Simulation summary

Q: What does MACE-MPA-0 (machine-learned potential) give for ScGa2Al3N6 in P3m1?
A: The elastic stiffness coefficient c<sub>44</sub> is 6.93 GPa and the Poisson's ratio (Voigt–Reuss–Hill average) is 0.387.

Q: What does SevenNet-0 (machine-learned potential) give for NiZnInSn in P3m1?
A: The elastic stiffness coefficient c<sub>44</sub> is 22.56 GPa, the Poisson's ratio (Voigt–Reuss–Hill average) is 0.389, the polycrystalline longitudinal elastic wave velocity v<sub>l</sub> is 3.616 km s⁻¹, the aggregate shear-wave velocity V<sub>S</sub> is 1.544 km s⁻¹ and the θ<sub>D</sub> from elastic constants is 193.1 K.

Task: estimate the MACE-MPA-0 (machine-learned potential) result for WTeO6 in P4/mmm.
Answer: elastic stiffness coefficient c<sub>44</sub> 65.54 GPa, Poisson's ratio (Voigt–Reuss–Hill average) 0.228, polycrystalline longitudinal elastic wave velocity v<sub>l</sub> 7.275 km s⁻¹, aggregate shear-wave velocity V<sub>S</sub> 4.319 km s⁻¹ and θ<sub>D</sub> from elastic constants 588.0 K

Q: What does PET-OMAD-S (machine-learned potential) give for InGa2SbBi2 in P3m1?
A: The elastic stiffness coefficient c<sub>44</sub> is 15.11 GPa, the Poisson's ratio (Voigt–Reuss–Hill average) is 0.308, the polycrystalline longitudinal elastic wave velocity v<sub>l</sub> is 3.086 km s⁻¹, the aggregate shear-wave velocity V<sub>S</sub> is 1.626 km s⁻¹ and the θ<sub>D</sub> from elastic constants is 169.4 K.

Task: estimate the MACE-MPA-0 (machine-learned potential) result for Ba<sub>2</sub>Te<sub>3</sub> in I4<sub>1</sub>md.
Answer: elastic stiffness coefficient c<sub>44</sub> 8.87 GPa, Poisson's ratio (Voigt–Reuss–Hill average) 0.307, polycrystalline longitudinal elastic wave velocity v<sub>l</sub> 2.841 km s⁻¹, aggregate shear-wave velocity V<sub>S</sub> 1.499 km s⁻¹ and θ<sub>D</sub> from elastic constants 145.5 K

Q: What does SevenNet-0+D3(BJ) (machine-learned potential) give for Bi<sub>4</sub>Sb<sub>2</sub>Te<sub>5</sub>Se in P3m1?
A: The elastic stiffness coefficient c<sub>44</sub> is 17.91 GPa.

Q: What does PET-OMat-S (machine-learned potential) give for RuNiSi<sub>4</sub> in R-3m?
A: The elastic stiffness coefficient c<sub>44</sub> is 36.75 GPa.

Task: estimate the SevenNet-0 (machine-learned potential) result for Bi2ScAlO6 in P-6m2.
Answer: elastic stiffness coefficient c<sub>44</sub> 74.16 GPa, Poisson's ratio (Voigt–Reuss–Hill average) 0.379, polycrystalline longitudinal elastic wave velocity v<sub>l</sub> 5.422 km s⁻¹, aggregate shear-wave velocity V<sub>S</sub> 2.394 km s⁻¹ and θ<sub>D</sub> from elastic constants 333.3 K

In the lab, NiAl (Pm-3m) shows a C44 of 112.1 GPa (single crystal) and a Poisson's ratio of 0.318 (ultrasonic pulse-echo).
Task: estimate the GGA-PBE result for β-nickel monoaluminide.
Answer: elastic stiffness coefficient c<sub>44</sub> 117.7 GPa, Poisson's ratio (Voigt–Reuss–Hill average) 0.307, polycrystalline longitudinal elastic wave velocity v<sub>l</sub> 6.598 km s⁻¹, aggregate shear-wave velocity V<sub>S</sub> 3.479 km s⁻¹ and θ<sub>D</sub> from elastic constants 504.0 K

Experimentally, MgAg (Pm-3m) has a C44 of 48 GPa (B2, single crystal, 298 K).
Q: What does r2SCAN meta-GGA give for B2 MgAg in Pm-3m?
A: The elastic stiffness coefficient c<sub>44</sub> is 55.05 GPa.

Q: What does DFT-LDA give for AsSbSe<sub>3</sub> in R3m?
A: The elastic stiffness coefficient c<sub>44</sub> is 37.14 GPa and the Poisson's ratio (Voigt–Reuss–Hill average) is 0.231.

Task: estimate the MACE-MPA-0+D3(BJ) (machine-learned potential) result for ZnSn7O8 in I4mm.
Answer: elastic stiffness coefficient c<sub>44</sub> 15.67 GPa and Poisson's ratio (Voigt–Reuss–Hill average) 0.345

Task: estimate the MACE-MPA-0 (machine-learned potential) result for ordered ZnS<sub>0.625</sub>Se<sub>0.375</sub> in P3m1.
Answer: elastic stiffness coefficient c<sub>44</sub> 24.86 GPa, Poisson's ratio (Voigt–Reuss–Hill average) 0.301, polycrystalline longitudinal elastic wave velocity v<sub>l</sub> 4.803 km s⁻¹, aggregate shear-wave velocity V<sub>S</sub> 2.561 km s⁻¹ and θ<sub>D</sub> from elastic constants 306.3 K

Task: estimate the PET-MAD-S 1.6 (machine-learned potential) result for LiSb in P4/mmm.
Answer: elastic stiffness coefficient c<sub>44</sub> 6.95 GPa, Poisson's ratio (Voigt–Reuss–Hill average) 0.341, polycrystalline longitudinal elastic wave velocity v<sub>l</sub> 3.514 km s⁻¹, aggregate shear-wave velocity V<sub>S</sub> 1.727 km s⁻¹ and θ<sub>D</sub> from elastic constants 207.2 K

Q: What does GGA-PBEsol give for LiAg<sub>2</sub>Ge in Fm-3m?
A: The elastic stiffness coefficient c<sub>44</sub> is 55.43 GPa and the Poisson's ratio (Voigt–Reuss–Hill average) is 0.349.

Experimentally, Pt (Fm-3m) has a C44 of 76.5 GPa (fcc), a Poisson's ratio of 0.39 (fcc, 293 K), a longitudinal speed of sound of 3.96 km/s (polycrystal, 293 K), a transverse speed of sound of 1.67 km/s (298 K) and a Debye temperature of 229 K.
Task: estimate the GGA-PBE result for fcc platinum.
Answer: elastic stiffness coefficient c<sub>44</sub> 82.97 GPa, Poisson's ratio (Voigt–Reuss–Hill average) 0.385, polycrystalline longitudinal elastic wave velocity v<sub>l</sub> 4.038 km s⁻¹, aggregate shear-wave velocity V<sub>S</sub> 1.750 km s⁻¹ and θ<sub>D</sub> from elastic constants 235.6 K